DFT results

## InGaS3 (space group Ama2)
a calculation of effective masses (r2SCAN on HSE06+D3's structure, without spin-orbit coupling) results
direction-averaged hole mass: 0.92 m_0
electron density-of-states effective mass: 0.35 m_0
electron effective mass in the lightest direction: 0.33 m_0
electron effective mass in the heaviest direction: 0.49 m_0
interband spacing to the next-higher band at the electron band edge: 0.64 eV
DOS effective mass m_d* for holes: 1.73 m_0

## PtCa3Sr (space group I4mm, tetragonal)
DFT (r2SCAN) results
avg. imaginary dielectric constant from band-to-band transitions (800–2500 nm): 38.5
average C_abs/V of a small sphere in water (λ = 700–1350 nm): 5.6 μm² per μm³
average C_abs/V of a small sphere in water (λ = 400–700 nm): 58.2 μm² per μm³

## germanium(II) telluride (space group Pnma, orthorhombic)
r2SCAN+rVV10 results
formation enthalpy: -0.01 eV per atom
measured: GeTe (R3m): formation enthalpy -0.169 eV/atom (298 K)

## Ir2Te2IBr (space group Pmm2, orthorhombic)
r2SCAN+rVV10 results
volume per atom: 26.9 Å³ per atom

## WNbRbO6 (space group P212121, orthorhombic), ISPIN = 1
DFT (r2SCAN) results
volume per atom: 15.6 Å³ per atom

## GaCsI3 (space group R-3m, rhombohedral)
r2SCAN+rVV10 results
crystallographic density D_x: 4.24 g/cm3
signed distance to the hull of all other phases (positive above): 17 meV/atom
cohesive energy E_c: 2.72 eV per atom

## MgMoO4 (space group P-421m)
DFT (r2SCAN) results
volume per atom: 10.9 Å³ per atom
measured: MgMoO4 (C2/m): volume 13.23 Å³/atom (293 K, diffraction)

## Y4SiS3 (space group I4/mmm, tetragonal)
DFT (PBEsol) results
λ_ep⟨(ħω)²⟩: 177 meV²
logarithmic average phonon frequency ω_log: 20.4 meV

## PtY (space group Pm-3m, cubic)
DFT (r2SCAN) results
net spin moment: 0.00 μB per atom

## K2RbTe3 (space group Cmcm, orthorhombic)
r2SCAN+rVV10 results
net spin moment: 0.00 μB per atom

## Pb4AuNi3Zr4 (space group P-43m, cubic)
DFT (r2SCAN) results
volume per atom: 20.8 Å³ per atom

## Ba3SnS4 (space group R3m)
DD-r2SCANH with spin-orbit coupling results
DD-r²SCANH direct–fundamental gap difference E_g,dir − E_g: 0.02 eV

## AlCs2H5 (space group I4mm, tetragonal)
hybrid DFT (HSE06) results
calculated minimum direct band gap: 2.62 eV

## WVNaO6 (space group R3, rhombohedral)
r2SCAN+rVV10 results
calculated minimum direct band gap: 2.47 eV

## tricalcium uranate (space group P21/c, monoclinic), temperature: 300
DFT (r2SCAN) results
lattice thermal conductivity along the most conductive direction at 300 K (BTE, r2SCAN): 1.84 W/m-K
lattice contribution to the thermal conductivity at 300 K (directional average, single isotope per element, r2SCAN + BTE): 1.70 W/m-K
mean fractional phonon linewidth ⟨Γ/ω⟩ at T = 300 K from r²SCAN: 7.4 %
off-diagonal share of κ_lat at 300 K with the r2SCAN meta-GGA: 36 %
Γ_4ph/Γ_total of heat-carrying phonons at 300 K (r2SCAN, BTE): 29 %
phonon mean free path at which the normalized cumulative κ_L reaches 0.5 (BTE with r2SCAN, T = 300 K): 2.8 nm

## lead(II) squarate (space group C2/m, monoclinic)
r2SCAN+rVV10 results
ε(0): 22.0

## HgRb2Cl4 (space group P4/mmm, tetragonal)
r2SCAN+rVV10 results
calculated Kane energy at the minimum direct band gap: 0.00 eV

## LiPO3 (space group Cc)
r2SCAN+rVV10 results
signed distance to the hull of all other phases (positive above): 27 meV/atom

## AuPbSe (space group P213, cubic)
r2SCAN with spin-orbit coupling results
r2SCAN mean spin splitting at E_F: 50 meV

## β-gallium oxide hydroxide
r2SCAN, on the structure from r2SCAN+D4 results
optical relative permittivity at the r²SCAN level: 3.65

## YCoSi (space group Pnma)
DFT (r2SCAN) results
crystallographic density D_x: 5.80 g/cm3
signed distance to the hull of all other phases (positive above): 41 meV/atom
cohesive energy E_c: 5.17 eV per atom
N(E_F): 0.70 per eV per atom

## PdMnLa2O6 (space group R-3, rhombohedral)
DFT (r2SCAN) results
crystallographic density D_x: 7.14 g/cm3
cohesive energy E_c: 5.81 eV per atom

## Re3Mo5 (space group P-4m2, tetragonal)
phonons alone in PBEsol, at 300 K results
electron mean free path at 300 K: 1.8 nm

## ThBaN2 (space group P63/mmc, hexagonal)
r2SCAN with spin-orbit coupling results
signed inversion gap at the r2SCAN level (positive if normal, negative if inverted): 0.67 eV

## TlCdSb (space group P4/nmm, tetragonal)
DFT (r2SCAN) results
volume per atom: 30.4 Å³ per atom
measured: TlCdSb (Pnma): volume 28.34 Å³/atom (diffraction)

## PtRb2ICl3 (space group Amm2, orthorhombic)
hybrid DFT (HSE06) results
calculated E_gap: 2.65 eV

## Pb2PoTe (space group P4/mmm, tetragonal)
r2SCAN+rVV10 results
crystallographic density D_x: 8.85 g/cm3
signed distance to the hull of all other phases (positive above): 4 meV/atom
cohesive energy E_c: 3.20 eV per atom

## rutile titanium(IV) oxide
r2SCAN+rVV10 results
formation enthalpy: -3.37 eV per atom
measured: formation enthalpy -944 kJ/mol (rutile, 298 K)

## LuHI (space group R-3m)
r2SCAN+rVV10 results
plasmonic quality factor −ε_1/ε_2 at 633 nm: 0.00
power reflection coefficient at 633 nm: 26 %
visible light transmission (VLT) at 10 nm film thickness: 52 %
reflectance difference between polarizations at 633 nm: 5 points

## BeOHF (space group Pmn21, orthorhombic), gap: G0W0
the Bethe-Salpeter equation (on r2SCAN's bands, from G0W0's gap) results
calculated energy of the lowest optically active exciton (with E_g from G0W0): 8.97 eV

## Na6OSe2 (space group I4/mmm, tetragonal)
HSE06+D3 results
net spin moment: 0.00 μB per atom

## Au2Mg2Ba (space group I4/mmm, tetragonal)
DFT (r2SCAN) results
bulk resistivity at room temperature: 14.8 μΩ-cm